According to GGA-PBEsol, Ba2Au (P-3m1) (shear strain of +4.5% between the [11-20] and [0001] directions) has an average DOS within approximately ±0.2 eV of the Fermi level of 0.780 states/eV per atom, an average band velocity magnitude at EF of 4.365 10⁵ m/s, an energy difference ΔE with respect to the unstrained lattice of 1.274 meV atom⁻¹ and a shear stress τ of 0.197 GPa.
According to GGA-PBEsol, Pd2PtSn (P4/mmm) ((001) in-plane biaxial strain of -4.5%) has an average DOS within approximately ±0.2 eV of the Fermi level of 0.231 states/eV per atom, an average band velocity magnitude at EF of 3.287 10⁵ m/s, an energy difference ΔE with respect to the unstrained lattice of 61.71 meV atom⁻¹ and a half-trace of the in-plane stress tensor (compression negative) of -15.24 GPa.
At the PBEsol+SOC level, HfPdAgAl (F-43m) shows an average DOS within approximately ±0.2 eV of the Fermi level of 0.407 states/eV per atom and an average band velocity magnitude at EF of 5.058 10⁵ m/s.
At the WC level, ZnRh2 (Fd-3m) (using the MgRh2 cell parameters) (remark: doubtful) shows an average DOS within approximately ±0.2 eV of the Fermi level of 1.223 states/eV per atom.
According to GGA-PBEsol, Mo4W3Al (Pmmm) has an average DOS within approximately ±0.2 eV of the Fermi level of 0.774 states/eV per atom, a G_VRH of 108.8 GPa, a Young's modulus (Voigt–Reuss–Hill average) of 287.1 GPa, a Poisson's ratio (Voigt–Reuss–Hill average) of 0.320, a longitudinal wave velocity of the polycrystalline aggregate of 5.622 km/s and a transverse sound velocity vt of the polycrystalline aggregate of 2.891 km/s.
According to WC, RuCoGa2 (P4/mmm) (using the RuPtGa2 cell parameters) has an average DOS within approximately ±0.2 eV of the Fermi level of 0.679 states/eV per atom, an average band velocity magnitude at EF of 3.544 10⁵ m/s, a spin polarization ratio near the Fermi energy of -38.44 % and a largest on-site spin moment of 0.416 μ_B.
At the GGA-PBEsol level, TaC (Cmcm) shows an average DOS within approximately ±0.2 eV of the Fermi level of 0.270 states/eV per atom, an average band velocity magnitude at EF of 7.179 10⁵ m/s, an intraband plasma frequency ωp (isotropic average) of 5.623 eV and a ⟨ρλ⟩ (orientational average) of 11.81 10⁻¹⁶ Ω m². In experiments on TaC (Fm-3m), the plasma energy is 7.9 eV (fit to optical phase data).
At the GGA-PBEsol level, Fe2CoMn2Ni (P4mm) (remark: doubtful) shows an average DOS within approximately ±0.2 eV of the Fermi level of 1.241 states/eV per atom, a spin polarization ratio near the Fermi energy of -26.10 %, a G_VRH of 137.6 GPa, a Young's modulus (Voigt–Reuss–Hill average) of 342.5 GPa, an elastic stiffness coefficient c11 of 482.2 GPa and an elastic stiffness coefficient c12 of 40.56 GPa.
At the HSE06 level, SnSTe (C2/m) (-1.6% biaxial strain in the (100) plane) shows an average DOS within approximately ±0.2 eV of the Fermi level of 0.139 states/eV per atom.
At the HSE06 level, Hf2TaNbC4 (Pmm2) shows an average DOS within approximately ±0.2 eV of the Fermi level of 0.237 states/eV per atom.
According to HSE06, TiNbCuAl3 (R3m) has an average DOS within approximately ±0.2 eV of the Fermi level of 0.377 states/eV per atom.
According to r²SCAN, PbSnAs2 (I-42d) (using the CdSnAs2 cell parameters) has an average DOS within approximately ±0.2 eV of the Fermi level of 0.284 states/eV per atom.
According to rVV10, Ta2Se (P4/nmm) ((001) in-plane biaxial strain of +2%) has an average DOS within approximately ±0.2 eV of the Fermi level of 0.639 states/eV per atom, an energy difference ΔE with respect to the unstrained lattice of 13.71 meV atom⁻¹ and a half-trace of the in-plane stress tensor (compression negative) of 5.684 GPa.
At the MS0 level, YCu4Zn2 (I4/mmm) (+2.25% biaxial strain in the (001) plane) shows an average DOS within approximately ±0.2 eV of the Fermi level of 0.451 states/eV per atom.
According to LAK, WPtRu (P4/nmm) has an average DOS within approximately ±0.2 eV of the Fermi level of 0.554 states/eV per atom.
At the r²SCAN level, Ti5Mo (Cmmm) shows an average DOS within approximately ±0.2 eV of the Fermi level of 1.228 states/eV per atom.
According to LDA, CuCdAs (P6_3mc) has an average DOS within approximately ±0.2 eV of the Fermi level of 0.152 states/eV per atom.
According to r2SCAN+rVV10, Ta5Pt2 (I4/mmm) has an average DOS within approximately ±0.2 eV of the Fermi level of 0.804 states/eV per atom.
At the r2SCAN+SOC level, BaNi2Cu3 (P6/mmm) shows an average DOS within approximately ±0.2 eV of the Fermi level of 0.429 states/eV per atom.
At the HSE03 level, Ca3AlO (Pm-3m) (uniaxial strain ∥ [110]: +1%) shows an average DOS within approximately ±0.2 eV of the Fermi level of 0.540 states/eV per atom.
According to BLYP, Sc2TiO (Cmmm) (using the Sc2ZrO cell parameters) has an average DOS within approximately ±0.2 eV of the Fermi level of 1.079 states/eV per atom and an average band velocity magnitude at EF of 2.309 10⁵ m/s.
According to HSE06, Sc2N (P6_3mc) (+3.6% (11-20) biaxial strain, out-of-plane dimension fixed) has an average DOS within approximately ±0.2 eV of the Fermi level of 0.567 states/eV per atom, an energy difference ΔE with respect to the unstrained lattice of 31.08 meV atom⁻¹ and a half-trace of the in-plane stress tensor (compression negative) of 7.932 GPa.
At the r2SCAN+D3(BJ) level, TaVMoS6 (P3m1) shows an average DOS within approximately ±0.2 eV of the Fermi level of 0.290 states/eV per atom, a spin polarization ratio near the Fermi energy of -44.90 % and a largest on-site spin moment of 0.991 μ_B.
At the PBEsol+D3(BJ)+U level, Dy2CuAu (Fm-3m) shows an average DOS within approximately ±0.2 eV of the Fermi level of 4.093 states/eV per atom, an average band velocity magnitude at EF of 0.798 10⁵ m/s, a spin polarization ratio near the Fermi energy of -87.88 % and a largest on-site spin moment of 4.788 μ_B.